[HSE06 hybrid DFT] K2O6TeTi in P4mm, #99: total magnetic moment per atom = 0.0 μB per atom
[r2SCAN+rVV10] Bi2Te3 in P63/mmc, #194, NM calculation: ΔE_f = -0.3 eV atom⁻¹ [experiment: Bi2Te3 (R-3m): formation enthalpy -0.16 eV/atom (298 K)]
[r2SCAN meta-GGA] CrMnO4 in Cmmm, #65: mass density = 5.08 g cm⁻³, signed distance to the hull of all other phases (positive above) = 21 meV atom⁻¹, cohesive energy = 5.09 eV atom⁻¹, density of states at the Fermi level = 0.14 per eV per atom
[r2SCAN meta-GGA] Ag5Li2Ti3 in P4/nmm, #129: volume per atom = 17 A^3/atom
[HSE06 hybrid DFT] BiFO2Pb in Pm, #6: calculated energy gap = 3.3 eV
[DFT (PBE)] Mg3Ni2Sb in Fmm2, #42: ΔE_f = -0.2 eV atom⁻¹
[DFT (PBE)] Cs2Sn4Zn in P2/c, #13: ΔE_f = -0.2 eV atom⁻¹
[r2SCAN+U+rVV10] Ag2Cl6LiTi in C2/m, #12: volume per atom = 22 A^3/atom
[DFT (PBEsol)] L12 InLa3 in Pm-3m, #221, compare: elements: GGA-PBEsol atomic volume = 30.61 A^3/atom, PBEsol formation enthalpy ΔH_f at 0 K = -0.325 eV atom⁻¹, largest atomic magnetic moment calculated with the PBEsol functional = 0.00 μB [experiment: volume 32.88 Å³/atom (diffraction)]
[r2SCAN meta-GGA] CsRbPa2Se6 in P21/m: mass density = 5.55 g cm⁻³, signed distance to the hull of all other phases (positive above) = 27 meV atom⁻¹, cohesive energy = 4.55 eV atom⁻¹
[r2SCAN+rVV10] TiVI6 in Fdd2: calculated energy gap = 0.2 eV
[HSE06 hybrid DFT] GeHg2O6Si in Pmn21, #31: calculated minimum direct band gap = 4.05 eV
[r2SCAN meta-GGA] BHgTi in P63/mmc, #194: bulk modulus = 132 GPa
[r2SCAN+U+rVV10] Cl4N2W in I4/m, #87: ΔE_f = -0.6 eV atom⁻¹
[r2SCAN meta-GGA] B2MgO6Sr2 in C2/m, #12: ΔE_f = -3.1 eV atom⁻¹
[r2SCAN+rVV10] Cr3Cs2P3 in Amm2, #38: largest atom-resolved magnetic moment = 2.71 μB, saturation magnetization = 0.15 T, absolute spin polarisation at the Fermi level = 40 %, energy by which FM order is favored over the best competing order = -177.3 meV per magnetic atom
[G₀W₀@r2SCAN] orthorhombic N4Zr3: minimum direct G0W0 band gap (r2SCAN starting point) = 0.57 eV, E_g,dir − E_g (G0W0 on r2SCAN) = 0.00 eV [experiment: N4Zr3 (cubic Th3P4 type, I-43d): band gap 1.6 eV (direct; spectroscopy combined with theory, soft X-ray spectroscopy)]
[r2SCAN meta-GGA] AlB2-type B2Mg in P6/mmm, #191: G-modulus = 128 GPa, elastic modulus = 300 GPa [experiment: shear modulus 115.3 GPa (ceramic, resonant ultrasound spectroscopy), Young's modulus 273.5 GPa (ceramic, resonant ultrasound spectroscopy)]
[r2SCAN meta-GGA] Li2MgO8Ti3 in R3m, #160: ΔE_f = -3.1 eV atom⁻¹
[DFT (PBE)] MnRb2Se2 in Ibam, #72: largest atom-resolved magnetic moment = 3.97 μB, saturation magnetization = 0.00 T, energy by which FM order is favored over the best competing order = -214 meV per magnetic atom
[r2SCAN meta-GGA] Cs4Pb4Pd in P42/n, #86: volume per atom = 46 A^3/atom
[r2SCAN+U] Cr2F6Li in Cccm, #66: total magnetic moment per atom = 0.0 μB per atom
[a learned potential, in random cells that it relaxed and DFT didn't] K3NaS2 in Ibam, #72, pair: K Na: ordering energy E_ord calculated with an ML potential = 5 meV atom⁻¹
[HSE06 hybrid DFT] GeLiLuO4 in I-4, #82: calculated minimum direct band gap = 6.20 eV